Calculated properties

* Ga4C3 (space group R-3m): HISS calculated direct band gap 2.872 eV
* GaIn3YN5 (space group R3m, #160): r²SCAN+rVV10 calculated direct band gap 0.606 eV
* Sn2CdPbSe4 (space group C2/m, #12), biaxial ε_∥ = -1.5%, (010) plane: AM05 calculated direct band gap 0.505 eV
* Fr4Na4Te3Se (space group I4mm), +3% uniaxial strain along [110], other dimensions held: HSE06 calculated direct band gap 2.387 eV, strain energy E_s 2.990 meV/atom, uniaxial stress (tension positive) 0.796 GPa
* ordered GaP0.4As0.2Sb0.4 (space group R3m, #160): HSE06 calculated direct band gap 0.334 eV
* Hf2PbBaO6 (space group Imm2, #44): r2SCAN calculated direct band gap 4.346 eV
* GaPS2Se2 (space group C2, #5): HSE06 calculated direct band gap 3.009 eV, hole effective mass m_h* harmonically averaged over directions 0.749 m_e
* argutite (GeO2), +2% uniaxial deformation along [001]: TASK calculated direct band gap 2.898 eV [experiment: unstrained GeO2 (rutile, P42/mnm): band gap = 4.68 eV (10 K, optical absorption)]
* SiO2 (space group P21/c): optB86b-vdW calculated direct band gap 5.618 eV [experiment: SiO2 (P42/mnm): optical gap = 8.75 eV (single crystal, 290 K, optical absorption threshold)]
* GaAl7N4P4 (space group R3m): HSE12s+SOC calculated direct band gap 0.281 eV
* Ta2O5 (space group Pmmn, #59), +3% uniaxial deformation along [010]: PBEsol calculated direct band gap 2.858 eV [experiment: unstrained Ta2O5 (Amm2): band gap = 4.0 eV (powder, diffuse reflectance)]
* HgPtCl6 (space group C2/m), -3% uniaxial strain along [001]: rVV10 calculated direct band gap 1.172 eV
* In2AgPSe2 (space group I-4m2, #119): HSE06 calculated direct band gap 0.854 eV
* Al2MgGeN4 (space group Pm, #6): PBEsol calculated direct band gap 2.202 eV
* Al2MgSe4 (space group I-42m, #121), biaxial ε_∥ = +1.5%, (001) plane: QSGW calculated direct band gap 4.041 eV
* ordered In0.5Ga0.5Sb (space group Pmn21, #31): r²SCAN+SOC (remark: doubtful: the gap is so narrow that the bands may be crossed or inverted) calculated direct band gap 0.049 eV [experiment: In0.5Ga0.5Sb (alloy, F-43m): band gap = 0.43 eV]